First-principles data

Compound, Symmetry, System, Functional, Remark, Result, experiment
MgZn4SSe4, No. 160, "neutral Se vacancy defect (site 1 of 4), 30-atom supercell, referenced to the pure elements", SevenNet-0+D3(BJ) (machine-learned potential), -, energy of formation 3.9 eV, -
HfZr3Mn8, No. 156, -, PET-OMat-S (machine-learned potential), -, enthalpy of formation -0.3 eV per atom, -
HfZrVSe6, No. 156, -, PBE+D3(BJ), -, electronic DOS in a window of about ±0.2 eV centered on the Fermi energy 0.496 states/eV per atom; spin polarization P close to the Fermi level 32.51 %; maximum atom-resolved spin moment 1.735 μ_B, -
(001)-oriented HfZrN2 surface, No. 141, film 4.5 angstroms in thickness, DFT (PBEsol), -, work function φ 2.9 eV, -
Fe2Co4InSb, No. 166, "Sn-on-In substitution, 1 in every 4 substituted", DFT (PBE), doubtful, electronic DOS in a window of about ±0.4 eV centered on the Fermi energy 0.752 states/eV per atom; spin polarization P close to the Fermi level -50.08 %, -
(11-20)-oriented δ-tungsten mononitride surface, No. 187, film 10.0 angstroms in thickness, DFT (PBEsol), -, mean nearest-neighbour distance 2.137 Å; extent of the slab's atomic coordinates along the surface normal 8.404 Å; closest atom–atom distance 2.092 Å, -
SnSi4C3Ge2, No. 8, -, DFT (PBEsol), -, lattice parameter a 5.973 Å; b-axis length 3.449 Å; c-axis lattice parameter 14.86 Å, -
In4PAs3, No. 160, "neutral In vacancy defect (site 3 of 4), 32-atom supercell, referenced to the pure elements", MACE-MPA-0 (machine-learned potential), -, energy of formation 2.7 eV, -
(010)-oriented Hf3TiN2 surface, No. 38, film 11.2 angstroms in thickness, revPBE, -, electronic DOS in a window of about ±0.2 eV centered on the Fermi energy 0.760 states/eV per atom, -
MgZnO2, R-3m, "(10-10) surface, 3.5 Å film", DFT-LDA, -, E_vac − E_VBM 6.0 eV, -
Hf2ZrS6, P-3m1, "P substituting for S (site 2 of 3), 1 in 24", PBE+D3(BJ), doubtful, net spin magnetization integrated over the cell 0.096 μ_B; maximum atom-resolved spin moment 0.015 μ_B, -
(0001)-oriented corundum-type vanadium trioxide surface, -, film 7.2 angstroms in thickness, AM05, doubtful: it includes the strain energy of another functional's geometry, γ_surf 1.7 J/m², -
ZrSiO4, I41/amd, "(110) surface, 4.7 Å film", DFT (PBEsol), -, conduction band minimum below the vacuum level 3.9 eV, -
Ir3Te4Se4, No. 2, -, DFT (PBEsol), -, lattice parameter a 6.098 Å; b-axis length 6.148 Å; c-axis lattice parameter 6.267 Å, -
(100)-oriented ZrTiN surface, No. 31, film 4.7 angstroms in thickness, DFT-LDA, -, γ_surf 2.7 J/m², -
(001)-oriented tetragonal barium dioxide surface, -, film 13.5 angstroms in thickness, HSE06@PBE, -, conduction band minimum below the vacuum level 1.7 eV, -
NiAs-type SnCu, P63/mmc, -, DFT (PBE), -, volume per atom 19 A^3/atom, volume = 19.33 Å³/atom (diffraction)
MgSnN2, R3m, -, DFT (PBE), -, theoretical band-gap energy 0.0 eV, "MgSnN2 (alloy, Fm-3m): band gap = 2.3 eV"
(11-20)-oriented MgZn3S4 surface, No. 156, film 9.6 angstroms in thickness, PBE+D3(BJ), doubtful: it includes the strain energy of another functional's geometry, γ_surf 0.6 J/m², -
Ga2AlInAs2BiSb, Pm, -, PBE+D3, -, enthalpy of formation -0.2 eV per atom, -
BaSrZn2Ge2, No. 187, -, optB88-vdW, -, electronic DOS in a window of about ±0.4 eV centered on the Fermi energy 0.401 states/eV per atom, -
TaIrCo2, P4/mmm, "neutral Ta vacancy, 32-atom cell, from the pure elements", SevenNet-0 (machine-learned potential), -, energy of formation 3.1 eV, -
(110)-oriented VFe surface, No. 221, film 6.1 angstroms in thickness, DFT (PBE), -, work function φ 4.5 eV, -
ZnAl2S4 (zinc aluminum sulfide), No. 227, -, DFT-LDA, -, enthalpy of formation -1.2 eV per atom, -
(11-20)-oriented Mg2CdZnS4 surface, No. 156, film 8.1 angstroms in thickness, RPBE, doubtful: it includes the strain energy of another functional's geometry, γ_surf 0.4 J/m², -
Y2TiAlN4, No. 111, -, PET-MAD-S 1.6 (machine-learned potential), -, arithmetic mean of the Voigt and Reuss shear moduli 52.53 GPa; E_VRH 140.9 GPa; ω_max(Γ) of the simulation cell 619.4 cm-1; excess enthalpy over a mechanical mixture of P-43m Y3AlN4 and P-43m Ti3AlN4 -12.29 meV per atom; Poisson's ratio (Voigt–Reuss–Hill average) 0.341; polycrystalline longitudinal sound velocity 6.987 km s⁻¹, -
(110)-oriented TiMoGe2Si2 surface, No. 22, film 6.3 angstroms in thickness, DFT-LDA, -, work function φ 4.5 eV, -
C (carbon), No. 166, "two-dimensional crystal, 1 layer thick", r2SCAN+rVV10, -, work function φ 4.3 eV, "C (graphene): work function = 4.56 eV (monolayer, one layer, transferred onto Al2O3/Al foil, KPFM)"
(110)-oriented zinc-blende boron monophosphide surface, No. 216, film 11.2 angstroms in thickness, r2SCAN meta-GGA, doubtful: it includes the strain energy of another functional's geometry, γ_surf 2.1 J/m², -
Ge3Si, No. 164, -, DFT (PBE), -, theoretical energy of the lowest unoccupied state relative to the highest occupied state 0.180 eV, -
(110)-oriented elpasolite cesium sodium indium chloride surface, -, film 11.1 angstroms in thickness, HSE06@PBE, -, theoretical band-gap energy 4.3 eV, "bulk Cs2NaInCl6 (Fm-3m): optical gap = 4.9 eV (powder, UV-vis absorption)"
Pb2ZrTiO6 (lead zirconate titanate 50/50), No. 99, "neutral O vacancy defect (next to 1 Ti), 30-atom supercell", HSE03, -, theoretical widest DOS gap near the Fermi level EF 1.975 eV; theoretical energy of the lowest unoccupied state relative to the highest occupied state 0.000 eV, -